When NaO₂Sc (I4₁/amd) is calculated with PBE (remark: without LO-TO splitting), the top zone-centre optical mode is 465 1/cm.
We ran HSE06 on Al₄Ga₃P₇ (R3m) (R3m-type order, 29% pairs of dissimilar atoms) and found that its computed smallest direct gap is 2.848 eV.
When N₂VW (P3m1) is calculated with LDA, the average DOS within approximately ±0.2 eV of the Fermi level is 0.803 states/eV per atom and the mean carrier speed at the Fermi energy is 2.023 10⁵ m/s.
We ran WC on TiWN2 (P4/mmm) (remark: doubtful) and found that its mean carrier speed at the Fermi energy is 6.479 10⁵ m/s.
We ran GFN1-xTB (tight binding) on C₈MoSi₇ (R3m) (under an applied pressure of 2 GPa) and found that its average DOS within approximately ±0.4 eV of the Fermi level is 0.197 states/eV per atom.
When Al₂C₂Ca (P2/m) is calculated with PBE, the computed band gap is 0.0 eV.
When IrPtNiAl3 (P4mm) is calculated with LDA, the atomic volume is 13 Å^3/atom.
When B₃Ga₂N₃P₂ (Cm) is calculated with PBE0@PBE, the computed band gap is 2.5 eV.
We ran GFN1-xTB (tight binding) on Al6P4SbAs (Cm) and found that its atomic volume is 22 Å^3/atom.
When GeSi₃W₂ (I4₁md) ([001] axis strained uniaxially by +2%) is calculated with r2SCAN, the atomic volume is 14 Å^3/atom.
When NaLiB2O4 (I-4) (at 1.5 GPa) is calculated with HSE06@PBE, the computed band gap is 8.7 eV.
When CaCd₂P₂ (P3̄m1) is calculated with HSE06@PBE, the computed smallest direct gap is 1.693 eV. Measurements on it find a band gap of 1.58 eV (powder, photoluminescence).